Simulation summary

GAM gives Sr$_{8}$Pt$_{2}$PdAu in P$\bar{1}$ a heat of formation of -0.3 eV/atom.

r2SCAN+D4 predicts that LaBrI$_{2}$ in Cmcm (under biaxial strain of +3% in the (010) plane) has a calculated smallest valence-to-conduction band gap at the same k-point of 2.959 eV.

PET-OMat-S+D3(BJ) (machine-learned potential) gives Ba$_{4}$Li$_{3}$AgAs$_{4}$ in Imm2 (remark: without LO-TO splitting) a maximum zone-center phonon frequency (no LO-TO splitting) of 377 cm^-1.

G0W0+BSE predicts that wolframite-type gallium tantalate in P2/c (under biaxial strain of +2.4% in the (001) plane) has a n$_{BSE}$(589 nm) of 2.192.

PET-MAD-S 1.6 (machine-learned potential) predicts that TiMo3 in Immm has a lowest ω$_{opt}$(Γ) (< 0 if imaginary) of 177.8 cm^-1.

OFR2 predicts that CaMg$_{2}$La in Fm$\bar{3}$m has a heat of formation of -0.1 eV/atom.

r2SCAN meta-GGA predicts that ZrTa2C in Cmmm has an atomic volume of 16 Å³/atom.

r2SCAN meta-GGA predicts that ZnAg$_{6}$Al in P$\bar{6}$m2 (in the unit cell of MgAg$_{6}$Al) has a DOS within ~0.2 eV of E$_{F}$ of 0.312 states/eV per atom.

GGA-PBEsol predicts that BaSr$_{2}$S$_{3}$ in P$\bar{3}$m1 has a B$_{0}$ of 51 GPa.

GGA-PBEsol gives Sr$_{3}$Sc$_{2}$Cu$_{2}$O$_{5}$Se$_{2}$ in I4/mmm an elastic modulus C$_{13}$ of 59.19 GPa, an elastic modulus C$_{33}$ of 116.5 GPa, an elastic modulus C$_{44}$ of 21.22 GPa, a Hill-averaged Poisson ratio of 0.335, a polycrystalline P-wave velocity of 5.138 km/s and a polycrystalline transverse sound velocity of 2.559 km/s.

GGA-PBEsol gives CdSiTeO$_{6}$ in P312 a heat of formation of -1.7 eV/atom.

PET-OMat-S (machine-learned potential) predicts that Tl$_{3}$VSe$_{2}$S$_{2}$ in Fmm2 has a heat of formation of -0.6 eV/atom.

r2SCAN+SOC gives Al$_{3}$BN$_{2}$Sb$_{2}$ in P3m1 an atomic volume of 17 Å³/atom.

SevenNet-l3i5+D3(BJ) (machine-learned potential) predicts that SrZrSi2O7 in Cmcm (remark: without LO-TO splitting) has a maximum zone-center phonon frequency (no LO-TO splitting) of 1181 cm^-1.

GGA-PBEsol gives Cs2SeF2Cl4 in I4/mmm (remark: without LO-TO splitting) a maximum zone-center phonon frequency (no LO-TO splitting) of 449 cm^-1.

PET-MAD-S 1.6 (machine-learned potential) gives ordered Mg$_{0.6}$Hg$_{0.4}$Se in I$\bar{4}$m2 a lowest ω$_{opt}$(Γ) (< 0 if imaginary) of 22.45 cm^-1.

r2SCAN meta-GGA predicts that CaAl$_{2}$TiO$_{6}$ in R$\bar{3}$ (remark: doubtful) has a hole eff. mass (directional harmonic avg.) of 1.051 mₑ.

Experiment gives unstrained CdS (P63mc) a band gap of 2.42 eV. HSE06 hybrid DFT predicts that wurtzite cadmium sulfide in P6$_{3}$mc ((0001) plane strained biaxially by +4.5%, remaining dimensions unchanged) has a calculated smallest valence-to-conduction band gap at the same k-point of 1.924 eV.

HSE06 hybrid DFT gives Ca$_{2}$O$_{2}$Cl$_{3}$ in C2/m (-2% [100] uniaxial strain) a lowest ω$_{opt}$(Γ) (< 0 if imaginary) of 85.98 cm^-1.

Measurements on TiPd (Pm-3m) find a volume of 16.08 Å³/atom (diffraction). PBEsol+SOC gives TiPd in P4/nmm an atomic volume of 15 Å³/atom.

As measured, GaTe (C2/m) has a volume of 29.94 Å³/atom (diffraction). PET-OMat-S+D3(BJ) (machine-learned potential) gives monoclinic gallium telluride an atomic volume of 30 Å³/atom.

EAM (force field) gives NiAu$_{2}$Ag in Cm a polycrystalline transverse sound velocity of 1.554 km/s and an elastic Debye temperature θ$_{D}$ of 209.2 K.

WC gives SrHOI in P63mc an electron band mass of 0.31 mₑ.

PET-OMat-S (machine-learned potential) predicts that Cs$_{3}$Bi$_{3}$Te$_{2}$SSe$_{3}$ in Cm has a Voigt–Reuss–Hill shear modulus of 14.36 GPa, an E$_{VRH}$ of 36.59 GPa, a Hill-averaged Poisson ratio of 0.274, a polycrystalline P-wave velocity of 2.814 km/s, a polycrystalline transverse sound velocity of 1.571 km/s and an elastic Debye temperature θ$_{D}$ of 156.5 K.